compound	symmetry	system	functional	remark	result	experimental value
TaScH2	Pmmm, no. 47	-	PBEsol	-	lattice constant a 3.021 angstrom; length of lattice vector b 3.024 angstrom; cell length c 4.882 angstrom	-
Th2S3-type Ti2O3 (001)	Pnma, no. 62	slab thickness = 8.1 Å	PBE	-	calculated E_gap 0.00 eV	bulk Ti2O3 (corundum, R-3c): band gap 0.1 eV (earlier experiment)
MnS	Fm-3m	(110) surface, 5.1 Å film	PBEsol	-	total magnetic moment per atom 1.68 μB per atom	-
CoMoSi (110)	F-43m, no. 216	slab thickness = 5.8 Å	PBEsol	-	electronic DOS in a window of about ±0.2 eV centered on the Fermi energy 0.616 states/eV per atom; largest atomic spin magnetic moment 0.000 Bohr magnetons	-
SiSe2 (110)	I-42d, no. 122	slab thickness = 8.0 Å	r2SCAN	doubtful: it includes the strain energy of another functional's geometry	surface energy per unit area 0.52 J/m2	-
H2InCrO4	Pm, no. 6	Hg atom occupying an In lattice site (Hg_In), 1 in every 4 substituted	WC	doubtful: it includes the strain energy of another functional's geometry	energy of substitution 3.02 eV	-
hcp Al	P63/mmc	(11-20) surface, 7.1 Å film	PBE	-	surface energy per unit area 1.00 J/m2	Al (Fm-3m): mean surface energy 1.12 J/m²
ordered In0.5Ga0.5P	P3m1, no. 156	-	MACE-MPA-0+D3(BJ) (machine-learned potential)	-	atomic volume 23.1 Å³ per atom	-
rutile (TiO2)	-	Cl atom occupying an O lattice site (Cl_O), 1 in every 16 substituted	PBE	doubtful: it includes the strain energy of another functional's geometry	energy of substitution 2.93 eV	-
In3GaAlSb5	R3m	neutral Ga-on-Sb antisite (site 4 of 5), 40-atom cell, from the pure elements	PBEsol	-	formation energy 1.32 eV	-
ZrHfCN	P3m1, no. 156	-	PBE	-	electronic DOS in a window of about ±0.4 eV centered on the Fermi energy 0.315 states/eV per atom; polycrystalline shear modulus in the Voigt-Reuss-Hill approximation 141.6 GPa; aggregate Young's modulus Y (VRH) 353.3 GPa; elastic stiffness constant C11 454.2 GPa; elastic stiffness constant C12 147.7 GPa; elastic stiffness constant C13 91.08 GPa	-
rutile-type NiF2	-	Fe atom occupying a Ni lattice site (Fe_Ni), 1 in every 8 substituted	PBEsol	-	lattice constant a 4.643 angstrom; cell length c 3.062 angstrom; average distance from the dopant site to its 6 nearest neighbors 2.014 angstrom; volume change per atom 1.334 %	-
Al2CTe	R3m, no. 160	-	PBEsol	without LO-TO splitting	ω_max(Γ) 687 cm⁻¹	-
rock-salt CsCl	Fm-3m	(001) surface, 10.6 Å film	PBE	-	surface energy per unit area 0.09 J/m2	-
ordered MgIn2Sb0.25As0.75	Cm, no. 8	-	WC	doubtful: the cell and its end members may not have kept one structure	MgIn2Sb–MgIn2As mixing energy (Cm endmembers as reference) 4.218 meV atom⁻¹	-
Ba2CaB2O6	C2/m	(100) surface, 4.2 Å film	MACE-MPA-0 (machine-learned potential)	-	surface energy per unit area 0.96 J/m2	-
Sb2Se2Te	R3m, no. 160	nanosheet, 1 monolayer	HSE06@PBE	-	calculated E_gap 1.07 eV	-
tetragonal GeO2 (001)	-	slab thickness = 5.8 Å	PBE	-	E_vac − E_VBM 7.99 eV	-
Au2Cu	P-3m1	(0001) surface, 13.4 Å film	PBE	-	surface energy per unit area 0.59 J/m2	-
Al2NiTa (100)	I-4m2, no. 119	slab thickness = 3.8 Å	LDA	doubtful	electronic DOS in a window of about ±0.2 eV centered on the Fermi energy 0.539 states/eV per atom	-
NaTl	-	(001) film, about 8 Å thick	revPBE+D3(BJ)	-	work function φ 2.92 eV	-
4H-SiC	-	N atom occupying a C lattice site (N_C) (site 2 of 2), 2.78% N doping	r2SCAN	-	calculated maximum bandgap in the neighbourhood of the Fermi energy 2.489 eV; calculated occupied-unoccupied gap 0.000 eV	undoped SiC (4H, P63mc): band gap 3.27 eV (indirect, exciton gap)
RuWNb2N3 (100)	Imm2, no. 44	slab thickness = 6.3 Å	PBEsol	-	work function φ 3.81 eV	-
CaC2-II	-	-	PBEsol	-	enthalpy of formation 0.06 eV/atom	CaC2 (I4/mmm): formation enthalpy -62.7 kJ/mol, or -0.217 eV/atom (298 K)